Calculated properties

Within SevenNet-l3i5 (machine-learned potential), InAlP2 in P-4m2 ((110)-plane biaxial strain: +0.5%) is found to have a volume of 24 Å³ per atom. Within PBEsol, NaAg3SnSe4 in P-43m is found to have a volume of 29 Å³ per atom. Within PBEsol, Ti2SiGe in Pmmm is found to have a volume of 15 Å³ per atom. NbCu2 in I4/mmm was studied in vdW-DF, where its volume equals 15 Å³ per atom. lutetium pyrosilicate in C2/m (under 16 GPa) was studied in PBEsol, where its volume equals 11 Å³ per atom. Experiment gives Lu2Si2O7 (C2/m) at ambient pressure a volume of 12.51 Å³/atom (293 K, diffraction). Within HSE06, FrAsN2 in Fd-3m is found to have a volume of 17 Å³ per atom. TaSnSe2 in P-6m2 (uniaxial [1-100] strain of -0.75%) was studied in r2SCAN, where its volume equals 24 Å³ per atom. CuMo5 in Cmmm was studied in EAM (force field), where its volume equals 15 Å³ per atom. Within HSE06, SrPbCu2As2 in P-3m1 is found to have a volume of 22 Å³ per atom. NaAl2BiO6 in R3 was studied in r2SCAN+D3(BJ)-ATM, where its volume equals 10 Å³ per atom. Within LDA, InGaAs2 in Cm (+1.5% biaxial strain in the (001) plane) is found to have a volume of 25 Å³ per atom. Within vdW-DF-cx, MgRh6Si4 in P-6m2 is found to have a volume of 14 Å³ per atom. RbH2PO3S in Cm was studied in PBEsol, where its volume equals 15 Å³ per atom. Within PBEsol, ScMo5 in C2/m ((001)-plane biaxial strain: -1.5%) is found to have a volume of 16 Å³ per atom. Na2Cu2ZrSe4 in C2/m was studied in PBEsol, where its volume equals 20 Å³ per atom. magnesium sesquicarbide in C2/m (uniaxial [001] strain of +3.6%) was studied in PBEsol, where its volume equals 11 Å³ per atom. BaMg2P2 in I4/mmm was studied in LDA, where its volume equals 23 Å³ per atom. Within r2SCAN, CsLuS2O8 in P-3m1 is found to have a volume of 18 Å³ per atom. Within PET-MAD-S 1.6 (machine-learned potential), CdZn4Se5 in R3m is found to have a volume of 24 Å³ per atom. Within rVV10, Sb2Se2ICl in C2/m is found to have a volume of 31 Å³ per atom. Within Stillinger-Weber (force field), CdZn4Te5 in R3m is found to have a volume of 29 Å³ per atom. Sc4In3N7 in R3m was studied in r2SCAN, where its volume equals 12 Å³ per atom. Within HSE06+D3, bromosilane in Cmc21 (under 2 GPa) is found to have a volume of 15 Å³ per atom. Within r2SCAN, Si2S3O in C2 is found to have a volume of 21 Å³ per atom. Within HSE06, Nb6PdGa in Pm-3 is found to have a volume of 17 Å³ per atom. Within PET-OMat-S (machine-learned potential), B20 RuGe (uniaxial [111] strain of +1%) is found to have a volume of 15 Å³ per atom. SrIrZn in Imma was studied in PET-OMat-S (machine-learned potential), where its volume equals 20 Å³ per atom. Within PBEsol, Al3P2N in P-4m2 is found to have a volume of 16 Å³ per atom. Within r2SCAN, Cs6OS2 in P-3m1 is found to have a volume of 37 Å³ per atom. Within vdW-DF2, Na2PdF6 in P-3m1 is found to have a volume of 13 Å³ per atom. In2AlSb3 in I-4m2 was studied in PBEsol, where its volume equals 33 Å³ per atom. Within SevenNet-0 (machine-learned potential), MgHg2ZnSe4 in R3m (+1.6% uniaxial strain along [0001]) is found to have a volume of 28 Å³ per atom.